DFT results

trigonal Cd₅ZnS₄Te₂ (space group No. 156) by HSE06 hybrid DFT => theoretical widest gap near the Fermi level 0.658 eV, theoretical gap between filled and empty levels 0.658 eV
InAl3N3P (space group Pm), Sb substituting for P, 1 in 4 by HSEsol => theoretical widest gap near the Fermi level 0.789 eV
tetragonal AgCuHgGeSe₄ (space group No. 82), neutral V_Cu defect, 32-atom cell by HSE06 hybrid DFT => theoretical widest gap near the Fermi level 0.610 eV, theoretical gap between filled and empty levels 0.000 eV
In3Ga4AlAs8 (space group Amm2), neutral Al-on-In antisite (site 3 of 3), 32-atom cell by DD-r2SCANH => theoretical widest gap near the Fermi level 1.011 eV, theoretical gap between filled and empty levels 1.011 eV
La3NTe3 (space group C2/m) by optB88-vdW => theoretical widest gap near the Fermi level 1.208 eV, theoretical gap between filled and empty levels 1.208 eV
monoclinic YSc₅InN₇ (space group No. 8), C_N defect (site 3 of 7), 1 in 28 by HSE06 hybrid DFT (remark: doubtful: a missing or small moment may come from starting with too little spin, or none) => theoretical widest gap near the Fermi level 1.277 eV, theoretical gap between filled and empty levels 0.000 eV, net spin moment of the cell 0.000 μB, largest spin moment on one atom 0.000 μB
rhombohedral Tl₂ZrBr₆ (space group No. 148), Nb_Zr defect, 1 in 4 by HSE06 hybrid DFT (remark: doubtful) => theoretical widest gap near the Fermi level 1.577 eV
CaPb2O2Cl2, Sb substituting for Pb in a sheet, 1 in 10 by DFT (PBEsol) => theoretical widest gap near the Fermi level 2.193 eV, theoretical gap between filled and empty levels 0.602 eV
monoclinic Al₂PSb (space group No. 8), Si_Al defect (site 6 of 6), 1 in 18 by HSE06 hybrid DFT => theoretical widest gap near the Fermi level 1.256 eV, theoretical gap between filled and empty levels 0.000 eV
tetragonal BaCu₂O₂ (space group No. 141), Ti_Ba defect, 25% Ti by r2SCAN meta-GGA => theoretical widest gap near the Fermi level 0.464 eV, theoretical gap between filled and empty levels 0.000 eV
Cu2HfS2Se (space group P-1), As substituting for Se, 1 in 4 by HSE06 hybrid DFT => theoretical widest gap near the Fermi level 0.785 eV, theoretical gap between filled and empty levels 0.000 eV
La2CrO6 (space group C2/c), N substituting for O (site 3 of 3), 1 in 24 by DD-r2SCANH => theoretical widest gap near the Fermi level 3.266 eV, theoretical gap between filled and empty levels 3.266 eV, net spin moment of the cell 1 μB, largest spin moment on one atom 0.815 μB [experiment: undoped La2CrO6 (C2/c): band gap = 2.39 eV (powder, diffuse reflectance absorption edge)]